TiSn2Si3O12 (space group P2), +2% (100) biaxial strain, out-of-plane dimension fixed by PET-MAD-S 1.6 (machine-learned potential) → elastic strain energy 2.120 meV/atom, ⟨σ∥⟩ (tension positive) 1.123 GPa
Zn4SSe3 (space group P3m1) by GW (G0W0 from PBEsol) → calculated Eg (direct) 2.311 eV
NiFe (space group R-3m) by LDA → N(E) within ~0.2 eV of EF 0.931 states/eV per atom, average electron speed at the Fermi level 3.476 10⁵ m/s, DOS spin polarization near EF -43.06 %, maximum local spin moment 2.401 μ_B; vs observed: NiFe (alloy, Fm-3m): ordered moment = 2.6 μB (for Fe, neutron diffuse scattering)
Ru2Nb3N5 (space group R-3m), P = 3 GPa by PBE → a-axis lattice constant 3.197 Å, c lattice constant 34.98 Å, crystal density 8.863 g/cm³, average nearest-neighbor distance ⟨dNN⟩ 2.150 Å, shortest N–neighbor distance in the first coordination shell 2.074 Å, first-shell N bond distance (max.) 2.241 Å
tetragonal scheelite BiVO4, -1.5% uniaxial deformation along [110] by SevenNet-l3i5 (machine-learned potential) → mean atomic volume 13 Å³/atom; vs observed: unstrained BiVO4 (Pbcn): volume = 13.51 Å³/atom (diffraction)
TiNbO4 (space group P21) by MACE-MPA-0 (machine-learned potential) → Voigt–Reuss–Hill shear modulus 67.76 GPa, Hill Young's modulus EH 182.1 GPa, Hill-averaged Poisson ratio 0.344, vL (polycrystal) 7.322 km s⁻¹, polycrystalline transverse sound velocity 3.575 km s⁻¹, elastic Debye temperature θD 542.8 K
ScTaO4 (space group P21) by PBEsol (remark: doubtful) → harmonic mean of the directional hole effective masses 3.436 m_e
bct Sn (space group I4/mmm), -2.4% biaxial strain in the (110) plane by r2SCAN → (110) out-of-plane strain 3.804 %
Mo3Cr3Si2 (space group R32), +1.5% uniaxial deformation along [0001] by PBEsol → a-axis lattice constant 6.600 Å, c lattice constant 8.228 Å, crystal density 8.026 g/cm³, average nearest-neighbor distance ⟨dNN⟩ 2.409 Å, shortest Cr–neighbor distance in the first coordination shell 2.347 Å, first-shell Cr bond distance (max.) 2.900 Å
natrite (Na2CO3), ε_biax = +1.5% in the (001) plane by r2SCAN → calculated Eg (direct) 4.842 eV
SrCaO2 (space group R-3m), +1.2% uniaxial deformation along [0001] by LDA → elastic strain energy 1.181 meV/atom, axial stress under uniaxial loading (tensile positive) 2.147 GPa
InGaTe2 (space group P-6m2) by PBE+D3(BJ) → mean atomic volume 32 Å³/atom
ScGe2SbS5, sheet, in-plane εxx = εyy = +1% by MACE-MPA-0 (machine-learned potential) → elastic strain energy 1.244 meV/atom, mean in-plane stress (σxx + σyy)/2 (negative in compression) 1.386 N/m
LuCdGe (space group P63/mmc), in the LuAuGe lattice by PW91 → N(E) within ~0.2 eV of EF 0.433 states/eV per atom
Ni5Te8 (space group P-3m1), ε_biax = +0.8% in the (11-20) plane by PBE → N(E) within ~0.4 eV of EF 0.611 states/eV per atom, elastic strain energy 0.807 meV/atom, ⟨σ∥⟩ (tension positive) 0.775 GPa
Sc3GaN4 (space group Cmmm) by LDA → min. optical phonon freq. at Γ (imag. as negative) 100.7 1/cm